Calculated properties

- trigonal Ni₂In₃ [P3̄m1, trigonal]: r2SCAN formation enthalpy -0.2 eV/atom [measured: formation enthalpy = -103.6 kJ/mol, or -0.2147 eV/atom (298.15 K, experimental value quoted from Schmid)]
- Ga5AlN4P2 [R3]: r2SCANh atomic volume 14 Å³/atom
- RhInCu2 [Pmm2]: HSE06 atomic volume 15 Å³/atom
- trigonal CaTiN₂ [P3m1, trigonal]: r2SCAN hole effective mass (harmonic mean over directions) 0.713 m0
- hexagonal CaMgGe [P6̄2m, hexagonal]: SOGGA11 k (193 nm) 1.718
- Na2Cu3O4 [Immm]: LDA atomic volume 11 Å³/atom
- orthorhombic WCrCo [Imma, orthorhombic]: PET-OMat-S (machine-learned potential) atomic volume 13 Å³/atom
- hexagonal VGe₂ [P6₂22, hexagonal]: revTPSS average DOS within approximately ±0.2 eV of the Fermi level 0.613 states/eV per atom
- monoclinic Sr₃MoO₆ [C2/m, monoclinic]: mBJ median photon energy of the optical transitions 8.521 eV
- tetragonal Ba₃In₂O₆ [I4/mmm, tetragonal], under biaxial strain of -2.4% in the (001) plane, other dimensions fixed: HSE06 (remark: doubtful) R at 589 nm 11.34 %
- HfZrSe2Te2 [P-3m1]: r2SCAN+D3(BJ) average DOS within approximately ±0.2 eV of the Fermi level 0.210 states/eV per atom
- InGa3Al3As7 [R3m], -2.25% biaxial strain in the (0001) plane: PET-OMat-S+D3(BJ) (machine-learned potential) strain energy 11.38 meV/atom, average in-plane normal stress (+ tensile, − compressive) -3.515 GPa
- orthorhombic Na₂SiS₃ [Cmc2₁, orthorhombic]: PBEsol atomic volume 24 Å³/atom
- Lu3Fe2Co6Ni [R-3m]: PET-OMat-S (machine-learned potential) elastic stiffness constant C44 41.87 GPa, VRH Poisson's ratio 0.335, polycrystalline longitudinal sound velocity 4.190 km s⁻¹, transverse acoustic velocity v_T in polycrystalline form 2.087 km s⁻¹, Debye temperature derived from elastic moduli 288.8 K
- trigonal Mo₄Cu₃Ni₃ [P3m1, trigonal], in the Mo₄Ru₃Ni₃ lattice: PBEsol theoretical VBM–CBM gap 0.0 eV
- Mg2Be2S3Te [Pmmm]: HSE06 average DOS within approximately ±0.2 eV of the Fermi level 0.068 states/eV per atom